[r²SCAN] LaCuGa₂Si [Imm2, #44]: ⟨q_Bader⟩(La) = 1.47 e, ⟨q_Bader⟩(Cu) = -0.33 e, ⟨q_Bader⟩(Ga) = -0.26 e, ⟨q_Bader⟩(Si) = -0.62 e
[r²SCAN] ZrIrGe [P-62m, #189]: calculated band-gap energy = 0.00 eV [measured: ZrIrGe (Pnma): band gap 0 eV (a metal, no gap)]
[r²SCAN] Y₂Ru₃Ge₅ [Ibam, #72]: mean ε2 over 800–2500 nm (interband only, no Drude term) = 25
[r2SCAN+rVV10] Rb₄LaNp₃Se₈ [R-3m, #166]: Np-site μ_spin magnitude (incl. SOC) = 3.63 μB, total spin mag. moment incl. SO coupling = 11.64 μB per formula unit